## Ta$_{3}$As$_{2}$P (Cmcm)
DFT (PBEsol) results
ΔH$_{f}$: -0.65 eV/atom

## Mg$_{6}$SiGe$_{2}$ (Immm)
MACE-MPA-0+D3(BJ) (machine-learned potential) results
ΔH$_{f}$: -0.23 eV/atom

## ordered GaTe$_{0.5}$Se$_{0.5}$ (R3m)
DFT (PBE) results
remark: doubtful: it includes the strain energy of another functional's geometry
ΔH$_{f}$: -0.44 eV/atom

## rosiaite (lead metaantimonate)
DFT (PBEsol) results
remark: doubtful: it includes the strain energy of another functional's geometry
ΔH$_{f}$: -1.44 eV/atom

## HfSnS$_{2}$Se$_{2}$ (Pm), freestanding sheet, 1 layer
PBE+D3(BJ) results
ΔH$_{f}$: -0.84 eV/atom

## Sn$_{3}$PbSe$_{4}$ (Pm$\bar{3}$m)
vdW-DF2 results
ΔH$_{f}$: -0.59 eV/atom

## ordered Sn$_{0.5}$Ge$_{0.5}$ (Pmna)
r2SCAN meta-GGA results
ΔH$_{f}$: 0.07 eV/atom

## Mo$_{3}$Se$_{5}$Te (Cm), freestanding sheet, 1 layer
PET-OMAD-S+D3(BJ) (machine-learned potential) results
ΔH$_{f}$: -0.45 eV/atom

## K$_{2}$Au$_{3}$ (Immm)
DFT (PBEsol) results
ΔH$_{f}$: -0.26 eV/atom

## ordered InSe$_{0.75}$S$_{0.25}$ (P2$_{1}$)
DFT (PBEsol) results
ΔH$_{f}$: -0.49 eV/atom

## ordered Si$_{0.5}$Sn$_{0.5}$ (Imm2)
DFT-LDA results
remark: doubtful: it includes the strain energy of another functional's geometry
ΔH$_{f}$: 0.16 eV/atom

## Pb$_{6}$S$_{5}$Se (C2/m)
MACE-MPA-0 (machine-learned potential) results
ΔH$_{f}$: -0.55 eV/atom

## CaSn (Cmcm)
DFT (PBE) results
ΔH$_{f}$: -0.65 eV/atom
observed: formation enthalpy = -38 kcal/mol (298 K)

## VPtNi (Imm2)
DFT-LDA results
remark: doubtful: it includes the strain energy of another functional's geometry
ΔH$_{f}$: -0.42 eV/atom

## AlGa$_{5}$As$_{2}$Sb$_{4}$ (C222)
DFT-LDA results
ΔH$_{f}$: -0.18 eV/atom

## ordered InSe$_{0.5}$S$_{0.5}$ (R3m), freestanding sheet, 1 layer
r²SCAN+D3(BJ) results
remark: doubtful: it includes the strain energy of another functional's geometry
ΔH$_{f}$: -0.64 eV/atom

## W2GeSi3 (Amm2)
DFT (PBEsol) results
remark: doubtful: it includes the strain energy of another functional's geometry
ΔH$_{f}$: -0.31 eV/atom

## antiperovskite Sm$_{3}$InN
PET-OMat-S (machine-learned potential) results
ΔH$_{f}$: -0.96 eV/atom

## ordered NiGe$_{0.5}$Si$_{0.5}$ (Pmn2$_{1}$)
DFT (PBE) results
ΔH$_{f}$: -0.40 eV/atom

## Ti$_{2}$Mo$_{2}$CN$_{3}$ (Imm2)
DFT (PBEsol) results
ΔH$_{f}$: -0.99 eV/atom

## CsCoCl3 (P63/mmc)
DFT-LDA results
remark: doubtful: it includes the strain energy of another functional's geometry
ΔH$_{f}$: -1.38 eV/atom

## Cs$_{6}$OBr$_{4}$ (R$\bar{3}$c)
DFT (PBEsol) results
ΔH$_{f}$: -1.70 eV/atom

## chalcopyrite Ga2PAs (I-42d)
DFT (PBEsol) results
ΔH$_{f}$: -0.36 eV/atom

## Hf$_{2}$GeN$_{2}$O$_{3}$ (Cmc2$_{1}$)
DFT (PBE) results
remark: doubtful: it includes the strain energy of another functional's geometry
ΔH$_{f}$: -2.05 eV/atom

## HgGeBr$_{3}$Cl$_{3}$, freestanding sheet
PBE+D3 results
remark: doubtful: it includes the strain energy of another functional's geometry
ΔH$_{f}$: -0.63 eV/atom

## MoTe2 (P21/m)
DFT-LDA results
remark: doubtful: it includes the strain energy of another functional's geometry
ΔH$_{f}$: -0.27 eV/atom
observed: formation enthalpy = -84 kJ/mol (powder, 298.15 K, quoted from O'Hare and Hope)

## TiSiO$_{4}$ (titanium orthosilicate) (Cmmm)
SCAN results
remark: doubtful: it includes the strain energy of another functional's geometry
ΔH$_{f}$: -3.12 eV/atom

## In2AlGaAsSb3 (Amm2)
MACE-MPA-0 (machine-learned potential) results
ΔH$_{f}$: -0.15 eV/atom

## TiO2 (Pnma)
DFT-LDA results
remark: doubtful: it includes the strain energy of another functional's geometry
ΔH$_{f}$: -3.29 eV/atom
observed: TiO2 (tetragonal (γ)): formation enthalpy = -944 kJ/mol (298 K)

## InSc$_{2}$N$_{3}$ (Immm)
DFT-LDA results
remark: doubtful: it includes the strain energy of another functional's geometry
ΔH$_{f}$: -1.57 eV/atom

## BiSbCl8 (Immm)
PET-OMat-S (machine-learned potential) results
remark: doubtful: it includes the strain energy of another functional's geometry
ΔH$_{f}$: -0.89 eV/atom

## Cd$_{3}$HgZnTe$_{5}$ (P1)
DFT-LDA results
remark: doubtful: it includes the strain energy of another functional's geometry
ΔH$_{f}$: -0.31 eV/atom